DFT results

crystal  symmetry  theory  remark  result  expt.
Er3FO10Se2Si  No. 52  HSE  4f levels left out  computed min. direct gap 5.76 eV  -
CaMgSn  P4/nmm  HSE  -  computed min. direct gap 0.28 eV; computed energy gap including spin-orbit interaction 0.00 eV  -
GdO8Rb3V2  No. 164  r²SCAN  -  computed min. direct gap 3.85 eV  -
Cl8RbTaTl2  No. 10  r2SCAN+rVV10  -  computed min. direct gap 1.76 eV; computed energy gap including spin-orbit interaction 1.68 eV  -
C9H10N2O4  P-1  r2SCAN+rVV10  -  computed min. direct gap 2.24 eV  -
As2CaMnO7  No. 14  HSE  -  computed min. direct gap 3.60 eV  -
LiSrNp2O8  C2/m  HSE  -  computed min. direct gap 2.35 eV  -
Bi2NiAlO6  R3  r2SCAN+U  -  computed min. direct gap 0.48 eV; computed energy gap including spin-orbit interaction 0.30 eV  -
H8Yb3  No. 162  HSE  -  computed min. direct gap 0.17 eV  -
N12NpPa6  No. 148  r²SCAN  -  computed min. direct gap 1.71 eV; computed energy gap including spin-orbit interaction 1.47 eV  -
Cu2HO5P  No. 14  HSE  -  computed min. direct gap 3.83 eV  Cu2HO5P (Pnnm): band gap = 3.2 eV (powder)
Fe3F8·2H2O  No. 2  HSE  -  computed min. direct gap 1.34 eV  -
Gd4Cr4O11  P1  HSE  -  computed min. direct gap 2.63 eV  -
CrCs2S4Zn  No. 70  HSE  -  computed min. direct gap 2.45 eV  -
Ag3Cl6Sc  No. 148  HSE  -  computed min. direct gap 4.34 eV; computed energy gap including spin-orbit interaction 4.24 eV  -
CaGa2I8  No. 12  HSE  -  computed min. direct gap 3.22 eV; computed energy gap including spin-orbit interaction 2.85 eV; computed Eg^dir (with SOC) 2.92 eV  -
BaN4U2  No. 227  HSE  -  computed min. direct gap 2.32 eV  -
F5NaTc  No. 15  HSE  -  computed min. direct gap 3.51 eV  -
CeMg4N4  No. 12  HSE  -  computed min. direct gap 2.60 eV; computed energy gap including spin-orbit interaction 2.23 eV  -
As4MgSn2Zn  No. 82  HSE  -  computed min. direct gap 0.98 eV; computed energy gap including spin-orbit interaction 0.87 eV; computed Eg^dir (with SOC) 0.87 eV  -
GaMg2MnN4  No. 31  HSE  -  computed min. direct gap 1.83 eV  -
Ru2SbAs3  Pm  r²SCAN  -  computed min. direct gap 0.72 eV; computed energy gap including spin-orbit interaction 0.33 eV  -
AlCa2F7  No. 62  HSE  -  computed min. direct gap 9.60 eV; computed energy gap including spin-orbit interaction 9.60 eV  -
I6KRb5  No. 12  HSE  -  computed min. direct gap 4.93 eV; computed energy gap including spin-orbit interaction 4.59 eV; computed Eg^dir (with SOC) 4.59 eV  -